{"compound": "YUO4", "space_group": "P4/mmm", "method": "HSE", "remark": "doubtful", "near-Fermi-level density of states (DOS, window half-width ≈ 0.2 eV) [states/eV per atom]": 0.110, "spin polarization near the Fermi level [%]": 100}
{"compound": "PdZnIn4 intermetallic", "space_group": "P4/mmm, tetragonal", "method": "r²SCAN", "near-Fermi-level density of states (DOS, window half-width ≈ 0.2 eV) [states/eV per atom]": 0.341}
{"compound": "RuPt2AgAu4 intermetallic", "space_group": "R-3m, rhombohedral", "method": "r²SCAN", "near-Fermi-level density of states (DOS, window half-width ≈ 0.2 eV) [states/eV per atom]": 0.505, "spin polarization near the Fermi level [%]": -45.27, "max. atomic spin moment ms [μ_B]": 2.180}
{"compound": "NpGa2 intermetallic", "space_group": "Fd-3m, cubic", "experiment": "NpGa2 (P6/mmm): ordered moment 2.39 μB (for Np, Mössbauer spectroscopy and magnetization)", "method": "HSEsol", "near-Fermi-level density of states (DOS, window half-width ≈ 0.2 eV) [states/eV per atom]": 0.383, "spin polarization near the Fermi level [%]": -10.61, "max. atomic spin moment ms [μ_B]": 3.822}
{"compound": "Co5Al4", "space_group": "I4/mmm", "system": "-3% biaxial strain in the (001) plane", "method": "r²SCAN", "near-Fermi-level density of states (DOS, window half-width ≈ 0.2 eV) [states/eV per atom]": 0.736, "spin polarization near the Fermi level [%]": -44.06, "max. atomic spin moment ms [μ_B]": 1.235}
{"compound": "scandium indium germanide Sc5In4Ge", "space_group": "P4/mmm, tetragonal", "system": "+3% biaxial strain in the (110) plane", "method": "r²SCAN", "near-Fermi-level density of states (DOS, window half-width ≈ 0.2 eV) [states/eV per atom]": 1.024, "strain energy per atom [meV/atom]": 14.22, "direction-averaged in-plane stress σip (positive for tension) [GPa]": 3.378}
{"compound": "FePb", "space_group": "P6/mmm", "method": "DFT-LDA", "near-Fermi-level density of states (DOS, window half-width ≈ 0.2 eV) [states/eV per atom]": 0.887, "spin polarization near the Fermi level [%]": -23.86, "max. atomic spin moment ms [μ_B]": 2.093}
{"compound": "Au2Pb3 intermetallic", "space_group": "P6_3/mmc, hexagonal", "method": "HISS", "near-Fermi-level density of states (DOS, window half-width ≈ 0.2 eV) [states/eV per atom]": 0.425}
{"compound": "Hf3FeIr2 intermetallic", "space_group": "P4/mmm, tetragonal", "system": "+2.4% biaxial strain in the (001) plane", "method": "GGA-PBEsol", "remark": "doubtful", "near-Fermi-level density of states (DOS, window half-width ≈ 0.2 eV) [states/eV per atom]": 0.600}
{"compound": "Y2Rh2Co intermetallic", "space_group": "Immm, orthorhombic", "system": "at 15 GPa", "method": "MS1", "near-Fermi-level density of states (DOS, window half-width ≈ 0.2 eV) [states/eV per atom]": 0.575, "spin polarization near the Fermi level [%]": -10.83, "max. atomic spin moment ms [μ_B]": 1.749}
{"compound": "CoPd5 intermetallic", "space_group": "C2/m, monoclinic", "method": "GGA-PBEsol", "near-Fermi-level density of states (DOS, window half-width ≈ 0.2 eV) [states/eV per atom]": 1.288, "spin polarization near the Fermi level [%]": -57.77, "max. atomic spin moment ms [μ_B]": 2.138}
{"compound": "titanium tungsten germanide TiW5Ge2", "space_group": "P-4m2, tetragonal", "system": "at 12 GPa", "method": "WC", "near-Fermi-level density of states (DOS, window half-width ≈ 0.2 eV) [states/eV per atom]": 0.420}
{"compound": "URuGa5 intermetallic", "space_group": "P4/mmm, tetragonal", "system": "+3.6% shear strain between [110] and [001]", "method": "GGA-PBEsol", "remark": "not the ground state", "near-Fermi-level density of states (DOS, window half-width ≈ 0.2 eV) [states/eV per atom]": 0.837, "spin polarization near the Fermi level [%]": 7.00, "max. atomic spin moment ms [μ_B]": 1.302, "strain energy per atom [meV/atom]": 6.611, "tangential stress [GPa]": 3.344}
{"compound": "NbRu4C3N2", "space_group": "R-3m, rhombohedral", "system": "on the lattice of Ti4NbC3N2", "method": "GGA-PBEsol", "near-Fermi-level density of states (DOS, window half-width ≈ 0.2 eV) [states/eV per atom]": 0.688}
{"compound": "molybdenum phosphide MoP2", "space_group": "C2/m, monoclinic", "method": "PBEsol+SOC", "near-Fermi-level density of states (DOS, window half-width ≈ 0.2 eV) [states/eV per atom]": 0.241}
{"compound": "TaPd6Zn intermetallic", "space_group": "P4/mmm, tetragonal", "method": "r2SCAN+SOC", "near-Fermi-level density of states (DOS, window half-width ≈ 0.2 eV) [states/eV per atom]": 0.362}
{"compound": "UFeS3", "space_group": "Cmcm", "system": "+2.4% uniaxial strain along [001]", "method": "OFR2", "near-Fermi-level density of states (DOS, window half-width ≈ 0.2 eV) [states/eV per atom]": 0.661, "spin polarization near the Fermi level [%]": 98.13, "max. atomic spin moment ms [μ_B]": 1.917}
{"compound": "Pt2Sn3 intermetallic", "space_group": "P2_1/m, monoclinic", "system": "-1.5% biaxial strain in the (010) plane", "method": "GGA-PBEsol", "near-Fermi-level density of states (DOS, window half-width ≈ 0.2 eV) [states/eV per atom]": 0.340, "strain energy per atom [meV/atom]": 2.421, "direction-averaged in-plane stress σip (positive for tension) [GPa]": -1.082}
{"compound": "Ba2Ag3Se2Te2", "space_group": "I4/mmm", "method": "HSE", "near-Fermi-level density of states (DOS, window half-width ≈ 0.2 eV) [states/eV per atom]": 0.100}
{"compound": "Ti5Mo4Co intermetallic", "space_group": "P4/mmm, tetragonal", "method": "AM05", "near-Fermi-level density of states (DOS, window half-width ≈ 0.2 eV) [states/eV per atom]": 1.386, "spin polarization near the Fermi level [%]": -1.59, "max. atomic spin moment ms [μ_B]": 0.497}
{"compound": "Pt2WSe4STe", "space_group": "Cm, monoclinic", "method": "BLYP", "near-Fermi-level density of states (DOS, window half-width ≈ 0.2 eV) [states/eV per atom]": 0.398}
{"compound": "MoAl2 intermetallic", "space_group": "I4/mmm, tetragonal", "system": "on the lattice of CoAl2", "method": "HISS", "near-Fermi-level density of states (DOS, window half-width ≈ 0.2 eV) [states/eV per atom]": 0.662, "avg. Fermi velocity vF [10⁵ m/s]": 4.102}
{"compound": "TiHfN2H2", "space_group": "P4mm, tetragonal", "method": "TASK", "near-Fermi-level density of states (DOS, window half-width ≈ 0.2 eV) [states/eV per atom]": 0.043}
{"compound": "Zr4RuAu intermetallic", "space_group": "P4/mmm, tetragonal", "method": "mBEEF", "near-Fermi-level density of states (DOS, window half-width ≈ 0.2 eV) [states/eV per atom]": 0.569}
{"compound": "LiAg2BiSe4", "space_group": "I-4", "method": "GGA-PBEsol", "near-Fermi-level density of states (DOS, window half-width ≈ 0.2 eV) [states/eV per atom]": 0.393}
{"compound": "PdAu2InBi", "space_group": "P3m1", "method": "GGA-PBEsol", "near-Fermi-level density of states (DOS, window half-width ≈ 0.2 eV) [states/eV per atom]": 0.458}
{"compound": "Pt3Pd2Cu intermetallic", "space_group": "P-3m1, trigonal", "system": "at 3 GPa", "method": "r²SCAN", "near-Fermi-level density of states (DOS, window half-width ≈ 0.2 eV) [states/eV per atom]": 1.430}
{"compound": "yttrium chromium nickel germanide Y2CrNiGe4", "space_group": "Amm2, orthorhombic", "method": "DFT-LDA", "remark": "not the ground state", "near-Fermi-level density of states (DOS, window half-width ≈ 0.2 eV) [states/eV per atom]": 0.665, "spin polarization near the Fermi level [%]": -26.82, "max. atomic spin moment ms [μ_B]": 2.380}
{"compound": "barium chromium selenide BaCrSe3", "space_group": "Pm-3m, cubic", "system": "on the lattice of BaMoSe3", "method": "AM05", "near-Fermi-level density of states (DOS, window half-width ≈ 0.2 eV) [states/eV per atom]": 1.107, "spin polarization near the Fermi level [%]": 70.93, "max. atomic spin moment ms [μ_B]": 2.769}
{"compound": "NiPt intermetallic", "space_group": "Amm2, orthorhombic", "system": "+0.5% uniaxial strain along [001]", "experiment": "unstrained Ni0.5Pt0.5 (alloy, Fm-3m): ordered moment 0.28 μB (for Ni, magnetic diffuse neutron scattering)", "method": "WC", "near-Fermi-level density of states (DOS, window half-width ≈ 0.2 eV) [states/eV per atom]": 1.694, "spin polarization near the Fermi level [%]": -67.87, "max. atomic spin moment ms [μ_B]": 0.826}
{"compound": "NbV5 intermetallic", "space_group": "Cmmm, orthorhombic", "system": "-1.5% biaxial strain in the (001) plane, other dimensions held", "method": "r²SCAN", "near-Fermi-level density of states (DOS, window half-width ≈ 0.2 eV) [states/eV per atom]": 1.578, "strain energy per atom [meV/atom]": 8.242, "direction-averaged in-plane stress σip (positive for tension) [GPa]": -6.540}
{"compound": "ScPd6Bi", "space_group": "P4/mmm", "method": "HSEsol", "near-Fermi-level density of states (DOS, window half-width ≈ 0.2 eV) [states/eV per atom]": 0.256}